DFT results

| compound | space group | method | remark | bulk elastic modulus [GPa] | experimental value |
|---|---|---|---|---|---|
| CaAsSe3 | P1 | DFT-PBEsol | - | 22 | - |
| RhCu5 | Cmmm | PET-MAD-S 1.6 (machine-learned potential) | - | 149 | - |
| V-Cr-Al compound V2Cr2Al5 | Immm | DFT-r2SCAN | doubtful: the cell is unstable against strain in DFT | 99 | - |
| ZrSi2O6 | C2/c | rigid-ion Morse (force field) | - | 127 | - |
| barium silver zinc antimonide Ba2AgZn3Sb4 | P-4m2 | DFT-PBEsol | - | 54 | - |
| Sc4Co6InGa | P-3m1 | DFT-r2SCAN | doubtful: it relaxed to a cell whose proportions differ from the given one's by over 8% | 116 | - |
| cadmium mercury sulfide CdHg2S3 | Cmc21 | PET-MAD-S 1.6 (machine-learned potential) | - | 56 | - |
| cesium rubidium calcium hydride CsRbCa2H6 | Fm-3m | DFT (LDA) | - | 29 | - |
| scandium carbide Sc3C | R-3m | MACE-MPA-0 (machine-learned potential) | - | 61 | - |
| Hf4Ti8BiSb3 | Cm | PET-MAD-S 1.6 (machine-learned potential) | - | 105 | - |
| calcium gold phosphide Ca2AuP | Cm | DFT-HSE06 | - | 37 | - |
| yttrium scandium indium nitride YSc2In2N5 | R3m | PET-MAD-S 1.6 (machine-learned potential) | - | 180 | - |
| potassium sodium ruthenium oxide KNaRu2O6 | C2/c | DFT-PBEsol | not the ground state | 22 | - |
| Ir-Ga-Al compound IrGa4Al | I4/mcm | DFT-PBEsol | - | 110 | - |
| Ge4Si9C | Cm | PET-OMat-S (machine-learned potential) | - | 84 | - |
| NaLiB12C2 | Pm | DFT-PBEsol | - | 196 | - |
| indium aluminum sulfide InAlS2 | C2 | DFT-PBEsol | - | 8 | - |
| Ba-Mg-Au-Al compound BaMgAu2Al2 | P-3m1 | DFT-PBEsol | - | 65 | - |
| Ta2MgSe2S2 | Pnnm | PET-MAD-S 1.6+D3(BJ) (machine-learned potential) | - | 80 | - |
| Zn3Cd3S4Se2 | Cm | PET-OMat-S (machine-learned potential) | - | 55 | - |
| hafnium ruthenium silicide Hf2RuSi2 | C2/m | PET-OMAD-S (machine-learned potential) | - | 166 | - |
| B5PAs2Sb2 | Imm2 | DFT-PBEsol | - | 128 | - |
| Sr-Cu compound Sr2Cu | I4/mmm | PET-OMAD-S (machine-learned potential) | - | 21 | - |
| Co-Cu-Al compound CoCuAl | P3m1 | PET-OMat-S (machine-learned potential) | - | 132 | - |
| Hf-Ti-Ru-Al compound Hf2TiRu4Al | Pmmm | MACE-MPA-0 (machine-learned potential) | - | 211 | - |
| niobium chromium phosphide NbCrP | P-62m | DFT-PBEsol | - | 251 | - |
| CaPdPtAu4 | I-4m2 | DFT-HSE06 | - | 126 | - |
| NiLaGeN | P4/nmm | MACE-MPA-0 (machine-learned potential) | - | 94 | - |
| AlInO2 | I4mm | DFT-r2SCAN | - | 116 | - |
| zinc-blende magnesium monosulfide | - | DFT-HSE06 | doubtful: the differences between the cells may be largely numerical noise or rounding | 64 | MgS (Fm-3m): bulk modulus 78.9 GPa (powder, high-pressure equation of state) |
| Sc5GeSe2S3 | C2/m | PET-OMAD-S (machine-learned potential) | - | 73 | - |
| SrIr2In2 | I4/mmm | SevenNet-l3i5 (machine-learned potential) | - | 87 | - |